ilmenite-type LiAsO3 (R-3) by PBEsol → atomic volume 10 A^3/atom [measured: volume 9.48 Å³/atom (diffraction)]
Ca3SnGe2Te6 (P1) by OFR2 (remark: doubtful: it includes the strain energy of another functional's geometry) → E_form -0.9 eV atom⁻¹